Simulation summary

Calculations on GeSi3O8 (space group Cmmm) (under biaxial strain of +3% in the (001) plane, other dimensions fixed) with HSE06@PBE yield a theoretical lowest direct bandgap of 5.279 eV.
Calculations on fcc yttrium trihydride (under biaxial strain of +2.4% in the (001) plane, other dimensions fixed) with PBEsol (remark: doubtful) yield a density of states within about 0.2 eV of the Fermi energy of 0.086 states/eV per atom.
With PBEsol, we obtain for cesium magnesium bromide (space group P63/mmc) a CBM effective mass of 0.30 mₑ.
Calculations on Mg2PbSiP4 (space group I-4) (at 10 GPa) with PET-MAD-S 1.6 (machine-learned potential) yield a cell volume per atom of 20.9 A^3/atom.
Calculations on diniobium carbide (space group P-3m1) ((0001) in-plane biaxial strain of -1%) with MACE-MPA-0 (machine-learned potential) (remark: without LO-TO splitting) yield a highest optical phonon frequency at Γ of 566 cm-1.
Calculations on TiRuO4 (space group P21/c) (+1% biaxial strain in the (010) plane) with PBE yield a largest O–ligand distance in the first coordination shell of 2.079 Å and an out-of-plane strain normal to (010) of -0.918 %.
With vdW-DF-cx, we obtain for cubic perovskite lead hafnate (starting from the Pm-3m structure) a cell volume per atom of 14.1 A^3/atom. In experiments on PbHfO3 (Pbam), the volume is 14.10 Å³/atom (100 K, diffraction).
With vdW-DF-cx, we obtain for tungsten mononitride (space group P63mc) (remark: doubtful) a ⟨v_F⟩ of 3.986 10⁵ m/s.
With LAK, we obtain for MgZn2O3 (space group Cmc21) a theoretical band-gap energy of 2.49 eV. In experiments on MgZn2O3 (alloy, P63mc), the band gap is 3.99 eV (film, optical transmission).
Calculations on tin monophosphide (space group Fm-3m) (lattice fixed to that of SnAs) with LDA yield a density of states within about 0.2 eV of the Fermi energy of 0.332 states/eV per atom, a ⟨v_F⟩ of 13.76 10⁵ m/s, an isotropic shear modulus μ (Hill approximation) of 40.62 GPa, an E_Hill of 96.58 GPa, an elastic tensor component C11 of 117.1 GPa and an elastic tensor component C12 of 19.03 GPa.
Calculations on CuZn4O5 (space group Imm2) with MACE-MPA-0 (machine-learned potential) yield a B_0 of 123 GPa.
With PET-MAD-S 1.6 (machine-learned potential), we obtain for ZrTi2N3 (space group I4/mmm) (remark: without LO-TO splitting) a highest optical phonon frequency at Γ of 565 cm-1.
Calculations on a sheet of ZrVS4 with PBEsol yield a density of states within about 0.2 eV of the Fermi energy of 0.532 states/eV per atom, a spin polarisation of the electronic states near the Fermi level of 71.20 % and a maximum site-projected spin moment of 0.877 μB.
Calculations on LaYAl2O6 (space group Imm2) with MACE-MPA-0 (machine-learned potential) yield an isotropic shear modulus μ (Hill approximation) of 108.0 GPa, an E_Hill of 271.6 GPa, a VRH Poisson's ratio of 0.258, a longitudinal wave velocity of the polycrystalline aggregate of 7.564 km s⁻¹, a transverse elastic wave velocity in the polycrystal of 4.320 km s⁻¹ and a Debye temperature from elastic constants of 645.7 K.
Calculations on VWN2 (space group P63/mmc) with PBE yield a density of states within about 0.2 eV of the Fermi energy of 0.276 states/eV per atom.
With r²SCAN+D4, we obtain for β-indium monoselenide (space group P63/mmc) ((0001) in-plane biaxial strain of +1.6%) a lowest zone-center optical phonon frequency (negative if imaginary) of 16.50 cm-1.